Computed values

HSE06 run on ScAl3C3 (P6_3/mmc), Pb_Sc, 1 out of 6 finished: computed largest energy gap near the Fermi level = 0.336 eV, computed E_LUMO − E_HOMO = 0.000 eV
LDA run on In4Ga2P5As (Cm), S_P (site 2 of 5), 1 out of 15 finished: computed largest energy gap near the Fermi level = 0.340 eV, computed E_LUMO − E_HOMO = 0.000 eV
HISS run on wurtzite InAs (P63mc), Ta substituting for In, 6.25% Ta (remark: doubtful) finished: computed largest energy gap near the Fermi level = 0.570 eV [experiment: InAs (wurtzite, P63mc): band gap 0.44 eV (nanostructure, 300 K, polarized photocurrent spectroscopy)]
DD-r2SCANH run on Y2LuAlO6 (R-3), Hf_Y, 1 out of 8 finished: computed largest energy gap near the Fermi level = 3.958 eV, computed E_LUMO − E_HOMO = 2.921 eV, total magnetic moment per cell = 1 μ_B, largest on-site spin moment = 0.151 μ_B
HSE06 run on Mg3HgS4 (Cmmm) finished: computed largest energy gap near the Fermi level = 1.144 eV, computed E_LUMO − E_HOMO = 1.144 eV
HSE06 run on Cs2SeF4Cl2 (I4/m), Br_Cl, 1 out of 8 finished: computed largest energy gap near the Fermi level = 3.723 eV, computed E_LUMO − E_HOMO = 3.723 eV
DD-r2SCANH run on spinel CdIn2O4 (Fd-3m), Sb substituting for In, 1 in 8 finished: computed largest energy gap near the Fermi level = 1.729 eV, computed E_LUMO − E_HOMO = 1.389 eV
HSE06 run on Mg2Cd5HgTe8 (Cm), V_Cd[0] (site 3 of 3), 32 atoms per supercell finished: computed largest energy gap near the Fermi level = 1.595 eV, computed E_LUMO − E_HOMO = 0.000 eV
HSE06 run on BaCO3 (Ama2), Na_Ba, 1 out of 6 finished: computed largest energy gap near the Fermi level = 5.396 eV, computed E_LUMO − E_HOMO = 0.192 eV, total magnetic moment per cell = 1 μ_B, largest on-site spin moment = 0.151 μ_B
GAM run on Rb2Cd2OSe2 (C2/m), neutral O vacancy, 28-atom cell finished: computed largest energy gap near the Fermi level = 1.665 eV, computed E_LUMO − E_HOMO = 1.665 eV
HSE06 run on Rb2In2As2O (C2/m) finished: computed largest energy gap near the Fermi level = 1.554 eV, computed E_LUMO − E_HOMO = 1.554 eV
HSE06 run on half-Heusler TiPtGe (F-43m), Zn substituting for Ti, 1 in 8 finished: computed largest energy gap near the Fermi level = 1.161 eV, computed E_LUMO − E_HOMO = 0.000 eV
RS-DDH run on In2Ga2AlN5 (Cm), As_N (next to 2 Ga and 2 In), 1 out of 25 finished: computed largest energy gap near the Fermi level = 1.531 eV, computed E_LUMO − E_HOMO = 1.531 eV
DD-RSH-CAM run on Y2OS2 (P2_1/c), Se_S (5-fold site), 1 out of 16 finished: computed largest energy gap near the Fermi level = 4.080 eV, computed E_LUMO − E_HOMO = 4.080 eV
HSE06 run on Cu2ZnSiO4 (C2/m), F substituting for O (4-fold site), 1 in 16 finished: computed largest energy gap near the Fermi level = 1.762 eV, computed E_LUMO − E_HOMO = 0.000 eV
PBEsol run on Sr3TiO5 (I4/mcm), Na_Sr (10-fold site), 1 out of 12 finished: computed largest energy gap near the Fermi level = 3.439 eV, computed E_LUMO − E_HOMO = 0.000 eV